Computed values

KTl$_2$InBr$_6$ (space group R$\bar{3}$, No. 148) by r²SCAN+rVV10 shifted to the HSE06 gap -> refractive index extrapolated to infinite wavelength 1.94, electronic contribution to the dielectric constant 3.77, refractive index at 589 nm 2.01, optical anisotropy Δn in the long-wavelength limit 0.016, optical birefringence at 589 nm 0.018, Abbe number (ν$_d$) 20
Na$_2$CaPbO$_4$ (space group P2/m, No. 10) by r²SCAN shifted to the HSE06 gap -> refractive index extrapolated to infinite wavelength 1.95, electronic contribution to the dielectric constant 3.81, refractive index at 589 nm 2.04, optical anisotropy Δn in the long-wavelength limit 0.134, optical birefringence at 589 nm 0.153, threshold energy for direct absorption of 1 per micrometer 2.73 eV
Rb$_2$EuCdBi$_2$ (space group P$\bar{4}$m2, No. 115) by r²SCAN+rVV10 shifted to the HSE06 gap -> refractive index extrapolated to infinite wavelength 3.11, electronic contribution to the dielectric constant 9.66, refractive index at 589 nm 3.38, optical anisotropy Δn in the long-wavelength limit 0.187, optical birefringence at 589 nm 0.008, threshold energy for direct absorption of 1 per micrometer 0.80 eV
NdTb$_3$S$_6$ (space group P2$_1$/m, No. 11) by r²SCAN shifted to the HSE06 gap -> refractive index extrapolated to infinite wavelength 2.50, electronic contribution to the dielectric constant 6.26, refractive index at 589 nm 2.68, optical anisotropy Δn in the long-wavelength limit 0.027, optical birefringence at 589 nm 0.040, threshold energy for direct absorption of 1 per micrometer 2.44 eV
RbBr$_2$F$_{11}$ (space group I4/mcm, No. 140) by r²SCAN shifted to the HSE06 gap -> refractive index extrapolated to infinite wavelength 1.61, electronic contribution to the dielectric constant 2.58, refractive index at 589 nm 1.65, optical anisotropy Δn in the long-wavelength limit 0.033, optical birefringence at 589 nm 0.052, Abbe number (ν$_d$) 19
Rb$_3$PrTb$_2$Se$_6$ (space group C2/m, No. 12) by r²SCAN+rVV10 shifted to the HSE06 gap -> refractive index extrapolated to infinite wavelength 2.27, electronic contribution to the dielectric constant 5.16, refractive index at 589 nm 2.42, optical anisotropy Δn in the long-wavelength limit 0.117, optical birefringence at 589 nm 0.163, Abbe number (ν$_d$) 10
Bi2O2Se (space group C2/c) by r²SCAN+rVV10 shifted to the HSE06 gap -> refractive index extrapolated to infinite wavelength 3.13, electronic contribution to the dielectric constant 9.80, refractive index at 589 nm 3.80, optical anisotropy Δn in the long-wavelength limit 0.399, optical birefringence at 589 nm 0.602, threshold energy for direct absorption of 1 per micrometer 1.92 eV; vs measured: Bi2O2Se (I4/mmm): electronic permittivity 13.3 (single crystal, in the basal plane, infrared reflectivity fit)
SiAs$_4$Te$_7$ (space group P$\bar{3}$m1, No. 164) by r²SCAN+rVV10 shifted to the HSE06 gap -> refractive index extrapolated to infinite wavelength 8.69, electronic contribution to the dielectric constant 75.6, refractive index at 589 nm 4.91, optical anisotropy Δn in the long-wavelength limit 1.157, optical birefringence at 589 nm 1.013, threshold energy for direct absorption of 1 per micrometer 0.37 eV
Li$_2$InGaS$_4$ (space group I$\bar{4}$, No. 82) by r²SCAN shifted to the HSE06 gap -> refractive index extrapolated to infinite wavelength 2.16, electronic contribution to the dielectric constant 4.67, refractive index at 589 nm 2.25, optical anisotropy Δn in the long-wavelength limit 0.010, optical birefringence at 589 nm 0.015, Abbe number (ν$_d$) 18
AgMoF$_6$ (space group P$\bar{1}$, No. 2) by r²SCAN+U shifted to the HSE06 gap -> refractive index extrapolated to infinite wavelength 1.74, electronic contribution to the dielectric constant 3.02, refractive index at 589 nm 1.95, optical anisotropy Δn in the long-wavelength limit 0.094, optical birefringence at 589 nm 0.229, threshold energy for direct absorption of 1 per micrometer 2.11 eV
Ba3GeO5 (space group R3m) by r²SCAN shifted to the HSE06 gap -> refractive index extrapolated to infinite wavelength 1.81, electronic contribution to the dielectric constant 3.27, refractive index at 589 nm 1.84, optical anisotropy Δn in the long-wavelength limit 0.010, optical birefringence at 589 nm 0.010, Abbe number (ν$_d$) 38; vs measured: Ba3GeO5 (tetragonal): refractive index 1.91 (at 589 nm, greatest principal value)
CaSnVO5 (space group C2/c) by r²SCAN+U shifted to the HSE06 gap -> refractive index extrapolated to infinite wavelength 1.92, electronic contribution to the dielectric constant 3.70, refractive index at 589 nm 1.97, optical anisotropy Δn in the long-wavelength limit 0.098, optical birefringence at 589 nm 0.107, Abbe number (ν$_d$) 23
Y$_3$BiO$_6$ (space group R$\bar{3}$, No. 148) by r²SCAN shifted to the HSE06 gap -> refractive index extrapolated to infinite wavelength 2.07, electronic contribution to the dielectric constant 4.28, refractive index at 589 nm 2.13, optical anisotropy Δn in the long-wavelength limit 0.004, optical birefringence at 589 nm 0.009, Abbe number (ν$_d$) 25
Zr$_2$Rh$_2$BiSb (space group Pm, No. 6) by r²SCAN shifted to the HSE06 gap -> refractive index extrapolated to infinite wavelength 3.95, electronic contribution to the dielectric constant 15.6, refractive index at 589 nm 5.31, optical anisotropy Δn in the long-wavelength limit 0.003, optical birefringence at 589 nm 0.036, threshold energy for direct absorption of 1 per micrometer 2.05 eV
LaTiSiO5 (space group C2/c) by r²SCAN+U shifted to the HSE06 gap -> refractive index extrapolated to infinite wavelength 1.92, electronic contribution to the dielectric constant 3.69, refractive index at 589 nm 1.96, optical anisotropy Δn in the long-wavelength limit 0.076, optical birefringence at 589 nm 0.078, Abbe number (ν$_d$) 34
LaNbNi$_2$Sn$_2$ (space group Pmn2$_1$, No. 31) by r²SCAN shifted to the HSE06 gap -> refractive index extrapolated to infinite wavelength 5.13, electronic contribution to the dielectric constant 26.3, refractive index at 589 nm 4.10, optical anisotropy Δn in the long-wavelength limit 0.104, optical birefringence at 589 nm 0.031, threshold energy for direct absorption of 1 per micrometer 0.56 eV
FrSc(SeO4)2 (space group P-3) by r²SCAN shifted to the HSE06 gap -> refractive index extrapolated to infinite wavelength 1.66, electronic contribution to the dielectric constant 2.75, refractive index at 589 nm 1.68, optical anisotropy Δn in the long-wavelength limit 0.005, optical birefringence at 589 nm 0.004, Abbe number (ν$_d$) 51
NaCdCl3 (space group R-3) by r²SCAN+rVV10 shifted to the HSE06 gap -> refractive index extrapolated to infinite wavelength 1.74, electronic contribution to the dielectric constant 3.01, refractive index at 589 nm 1.76, optical anisotropy Δn in the long-wavelength limit 0.011, optical birefringence at 589 nm 0.012, Abbe number (ν$_d$) 40
FrSc5S8 (space group C2/m) by r²SCAN shifted to the HSE06 gap -> refractive index extrapolated to infinite wavelength 2.45, electronic contribution to the dielectric constant 6.01, refractive index at 589 nm 2.64, optical anisotropy Δn in the long-wavelength limit 0.118, optical birefringence at 589 nm 0.159, threshold energy for direct absorption of 1 per micrometer 2.97 eV
K$_2$UO$_3$S (space group Immm, No. 71) by r²SCAN shifted to the HSE06 gap -> refractive index extrapolated to infinite wavelength 1.93, electronic contribution to the dielectric constant 3.71, refractive index at 589 nm 2.02, optical anisotropy Δn in the long-wavelength limit 0.171, optical birefringence at 589 nm 0.290, Abbe number (ν$_d$) 10
ScInCl$_6$ (space group C2, No. 5) by r²SCAN+rVV10 shifted to the HSE06 gap -> refractive index extrapolated to infinite wavelength 1.84, electronic contribution to the dielectric constant 3.37, refractive index at 589 nm 1.88, optical anisotropy Δn in the long-wavelength limit 0.038, optical birefringence at 589 nm 0.044, Abbe number (ν$_d$) 29
PrNbO4 (space group C2/c) by r²SCAN shifted to the HSE06 gap -> refractive index extrapolated to infinite wavelength 2.07, electronic contribution to the dielectric constant 4.28, refractive index at 589 nm 2.11, optical anisotropy Δn in the long-wavelength limit 0.085, optical birefringence at 589 nm 0.093, Abbe number (ν$_d$) 37
Tl2CuPSe4 (space group I-4) by r²SCAN+rVV10 shifted to the HSE06 gap -> refractive index extrapolated to infinite wavelength 3.02, electronic contribution to the dielectric constant 9.12, refractive index at 589 nm 3.70, optical anisotropy Δn in the long-wavelength limit 0.302, optical birefringence at 589 nm 0.343, threshold energy for direct absorption of 1 per micrometer 1.73 eV
Na$_3$Li$_3$MgBr$_8$ (space group R$\bar{3}$m, No. 166) by r²SCAN+rVV10 shifted to the HSE06 gap -> refractive index extrapolated to infinite wavelength 1.76, electronic contribution to the dielectric constant 3.10, refractive index at 589 nm 1.79, optical anisotropy Δn in the long-wavelength limit 0.002, optical birefringence at 589 nm 0.002, Abbe number (ν$_d$) 38
Rb2TeBr4F2 (space group C2/m) by r²SCAN+rVV10 shifted to the HSE06 gap -> refractive index extrapolated to infinite wavelength 2.04, electronic contribution to the dielectric constant 4.16, refractive index at 589 nm 2.20, optical anisotropy Δn in the long-wavelength limit 0.503, optical birefringence at 589 nm 0.710, Abbe number (ν$_d$) 7.3
C13H12Br2N2OZn (space group P-1) by r²SCAN+rVV10 shifted to the HSE06 gap -> refractive index extrapolated to infinite wavelength 1.83, electronic contribution to the dielectric constant 3.34, refractive index at 589 nm 1.90, optical anisotropy Δn in the long-wavelength limit 0.248, optical birefringence at 589 nm 0.326, Abbe number (ν$_d$) 12
alpha-iron(II) molybdate by r²SCAN+U shifted to the HSE06 gap -> refractive index extrapolated to infinite wavelength 2.35, electronic contribution to the dielectric constant 5.51, refractive index at 589 nm 2.81, optical anisotropy Δn in the long-wavelength limit 0.057, optical birefringence at 589 nm 0.403, threshold energy for direct absorption of 1 per micrometer 2.08 eV
C8H8ClNO (space group Cc) by r²SCAN+rVV10 shifted to the HSE06 gap -> refractive index extrapolated to infinite wavelength 1.76, electronic contribution to the dielectric constant 3.09, refractive index at 589 nm 1.80, optical anisotropy Δn in the long-wavelength limit 0.227, optical birefringence at 589 nm 0.251, Abbe number (ν$_d$) 22
KCuThS3 (space group Cmcm) by r²SCAN shifted to the HSE06 gap -> refractive index extrapolated to infinite wavelength 2.29, electronic contribution to the dielectric constant 5.23, refractive index at 589 nm 2.41, optical anisotropy Δn in the long-wavelength limit 0.220, optical birefringence at 589 nm 0.276, Abbe number (ν$_d$) 13
Hg$_2$As$_3$Br (space group C2/c, No. 15) by r²SCAN+rVV10 shifted to the HSE06 gap -> refractive index extrapolated to infinite wavelength 3.35, electronic contribution to the dielectric constant 11.2, refractive index at 589 nm 4.45, optical anisotropy Δn in the long-wavelength limit 0.240, optical birefringence at 589 nm 0.790, threshold energy for direct absorption of 1 per micrometer 1.85 eV
C$_{12}$H$_{18}$N$_8$O$_2$ (space group P$\bar{1}$, No. 2) by r²SCAN+rVV10 shifted to the HSE06 gap -> refractive index extrapolated to infinite wavelength 1.70, electronic contribution to the dielectric constant 2.89, refractive index at 589 nm 1.73, optical anisotropy Δn in the long-wavelength limit 0.352, optical birefringence at 589 nm 0.382, Abbe number (ν$_d$) 32
RaGdAgS$_3$ (space group C2/m, No. 12) by r²SCAN+rVV10 shifted to the HSE06 gap -> refractive index extrapolated to infinite wavelength 2.43, electronic contribution to the dielectric constant 5.90, refractive index at 589 nm 2.61, optical anisotropy Δn in the long-wavelength limit 0.025, optical birefringence at 589 nm 0.083, threshold energy for direct absorption of 1 per micrometer 2.57 eV